Ga8PAs4Sb3 (R3m) by HISS -> calculated width of the largest electronic gap close to EF 0.387 eV, calculated energy gap between occupied and unoccupied states 0.387 eV
molybdenum oxide tetrachloride (MoOCl4) (I4), F at the O position (F_O), 1 in 4 by HSE06+D3(BJ) (remark: doubtful: the run may have ended in a false, metastable or unconverged electronic or spin state) -> calculated width of the largest electronic gap close to EF 1.483 eV
ilmenite-type zinc tin trioxide, Se at the Sn position (Se_Sn), 1 in 8 by DD-r²SCANH -> calculated width of the largest electronic gap close to EF 3.431 eV, calculated energy gap between occupied and unoccupied states 3.431 eV; vs experiment: undoped ZnSnO3 (R-3): optical gap = 3.7 eV (at an unstated temperature, by optical absorption)
Al2BP2As (P3m1) by HSE -> calculated width of the largest electronic gap close to EF 1.976 eV, calculated energy gap between occupied and unoccupied states 1.976 eV